{"formula": "trigonal SnWSeTe3", "sg": "P3m1", "case": "at 2 gigapascals", "xc": "rev-vdW-DF2", "calculated band gap [eV]": 0.00}
{"formula": "rhombohedral MgS2", "sg": "R-3m", "case": "+1.5% shear, axes [0001] and [1-100]", "xc": "PBE+D3", "calculated band gap [eV]": 0.99}
{"formula": "CuSnAl2S5", "sg": "P3m1", "case": "at 8 GPa", "xc": "LDA", "calculated band gap [eV]": 0.00}
{"formula": "CdMgCl4", "case": "sheet", "xc": "HSE06@PBE", "calculated band gap [eV]": 5.48}
{"formula": "orthorhombic TiTaNbAl9", "sg": "Fmm2", "xc": "revTPSS", "calculated band gap [eV]": 0.00}
{"formula": "MnP-type iron monoarsenide", "sg": "Pnma", "case": "(100)-plane biaxial strain: +1.5%, cell clamped out of plane", "xc": "PBE", "calculated band gap [eV]": 0.00, "measured": "unstrained FeAs (Pnma): band gap = 0 eV (metallic, no gap)"}
{"formula": "Sn2GeSiO8", "sg": "Cmmm", "case": "-1.2% uniaxial strain along [001]", "xc": "GW (G0W0 from PBE)", "calculated band gap [eV]": 3.32}
{"formula": "tetragonal Mg3Cu2O4Cl2", "sg": "I4/mmm", "case": "at 3 gigapascals", "xc": "revTPSS", "calculated band gap [eV]": 0.00}
{"formula": "orthorhombic iron diboride", "sg": "Pnma", "case": "+2% (010) biaxial strain", "xc": "GW (G0W0 from PBE)", "calculated band gap [eV]": 0.53}
{"formula": "hexagonal SbVC2", "sg": "P6_3mc", "xc": "PBE+D3(BJ)", "remark": "doubtful: the gap is so narrow that the bands may be crossed or inverted", "calculated band gap [eV]": 0.06}
{"formula": "rhombohedral AuAgZn6", "sg": "R-3m", "xc": "PBE", "calculated band gap [eV]": 0.00}
{"formula": "rhombohedral BaHgF4", "sg": "R-3m", "xc": "GW (G0W0 from PBE)", "calculated band gap [eV]": 4.33}